Simulation summary

| compound | space group | system | method | remark | result | expt. |
|---|---|---|---|---|---|---|
| ZrPt₂Se₃Te₃ | - | antimony atom occupying a selenium lattice site (next to 2 Pt and 1 Zr) in a sheet, 16.7% Sb-doped | PBEsol | - | N(E) within ~0.4 eV of EF 0.234 states/eV per atom | - |
| SnGeSe4 | P-3m1 | - | PBE+D3(BJ) | - | N(E) within ~0.4 eV of EF 0.271 states/eV per atom | - |
| LaNi₂P₂ (lanthanum nickel phosphide) | I4/mmm | cobalt atom occupying a nickel lattice site, site fraction 1/10 | PBE | - | N(E) within ~0.4 eV of EF 0.524 states/eV per atom; spin polarization near the Fermi level -4.40 %; total magnetic moment per cell 0.393 Bohr magnetons; largest on-site spin moment 0.368 Bohr magnetons | - |
| Ga₂NP | R3m | carbon atom occupying a nitrogen lattice site, site fraction 1/7 | rSCAN | - | N(E) within ~0.4 eV of EF 0.096 states/eV per atom | - |
| ZrWS₂Se₂ | P3m1 | - | LAK | - | N(E) within ~0.4 eV of EF 0.172 states/eV per atom | - |
| NbW₃Se₂S₂Te₄ | Pm | - | LDA | doubtful | N(E) within ~0.4 eV of EF 0.311 states/eV per atom | - |
| intermetallic Y₂Zn₁₇ | R-3m | nickel atom occupying a zinc lattice site (14-fold site), 5.88% Ni-doped | PBEsol | - | N(E) within ~0.4 eV of EF 0.353 states/eV per atom | - |
| Hf₃Ti₃Mo₂N₄ (hafnium titanium molybdenum nitride) | C2 | - | r2SCAN | - | N(E) within ~0.4 eV of EF 0.542 states/eV per atom; enthalpy of mixing ΔH_mix from the Imm2 end members Ti₃MoN₂ and Hf₃MoN₂ 8.202 meV/atom | - |
| Zr₂SnPbH₆ (zirconium tin lead hydride) | Amm2 | - | PBEsol | - | N(E) within ~0.4 eV of EF 0.207 states/eV per atom | - |
| Pt₃TeSSe₄ | Cm | - | GFN1-xTB (tight binding) | - | N(E) within ~0.4 eV of EF 0.192 states/eV per atom | - |
| intermetallic Ag₃Cu₃Sn₂ | Pmm2 | indium atom occupying a tin lattice site (site 2 of 2), 25% In-doped | rev-vdW-DF2 | doubtful | N(E) within ~0.4 eV of EF 0.246 states/eV per atom | - |
| PdTa₂TeS₂Se₃ | - | 2D sheet | PBEsol | - | N(E) within ~0.4 eV of EF 0.175 states/eV per atom | - |
| intermetallic Au₂CuSn₃ | P-3m1 | - | PBEsol | - | N(E) within ~0.4 eV of EF 0.327 states/eV per atom | - |
| Y2TeSe | R-3m | - | PBEsol | - | N(E) within ~0.4 eV of EF 0.434 states/eV per atom | - |
| Ga₆N₃AsP₂ | P31m | - | LDA | - | N(E) within ~0.4 eV of EF 0.095 states/eV per atom | - |
| HfTaNbC₃ (hafnium tantalum niobium carbide) | I4mm | titanium atom occupying a niobium lattice site, site fraction 1/5 | r2SCAN | - | N(E) within ~0.4 eV of EF 0.288 states/eV per atom | - |
| rocksalt zirconium(III) nitride | - | oxygen atom occupying a nitrogen lattice site, site fraction 1/16 | PBE | - | N(E) within ~0.4 eV of EF 0.305 states/eV per atom | - |
| Hf₂SSe₂Te | P3m1 | iodine atom occupying a selenium lattice site (site 2 of 2), 25% I-doped | r2SCAN+D3(BJ) | - | N(E) within ~0.4 eV of EF 0.244 states/eV per atom | - |
| Ti₅CN₄ | I4/m | manganese atom occupying a titanium lattice site (next to 2 C and 4 N), 20% Mn-doped | PBEsol | - | N(E) within ~0.4 eV of EF 0.486 states/eV per atom; spin polarization near the Fermi level 14.07 %; total magnetic moment per cell 3.095 Bohr magnetons; largest on-site spin moment 2.706 Bohr magnetons | - |
| Ti2SiGe | Pmma | - | PBEsol | - | N(E) within ~0.4 eV of EF 0.687 states/eV per atom | - |
| SnSiGe₂ | R3m | neutral germanium-on-silicon antisite (site 1 of 2), simulation box of 32 atoms | r2SCAN | - | N(E) within ~0.4 eV of EF 0.053 states/eV per atom | - |
| Ti₄CN₃ | Cmmm | neutral carbon-on-nitrogen antisite (site 1 of 2), simulation box of 32 atoms | r2SCAN | - | N(E) within ~0.4 eV of EF 0.341 states/eV per atom | - |
| intermetallic MnGa₄ | Im-3m | - | LDA | - | N(E) within ~0.4 eV of EF 0.416 states/eV per atom; largest on-site spin moment 1.027 Bohr magnetons | ordered moment 0.8 μB (for Mn, at 1.5 K, by neutron powder diffraction, on a polycrystal) |
| Hf₂TiCN₂ | P3m1 | fluorine atom occupying a carbon lattice site, site fraction 1/4 | r2SCAN | - | N(E) within ~0.4 eV of EF 0.327 states/eV per atom | - |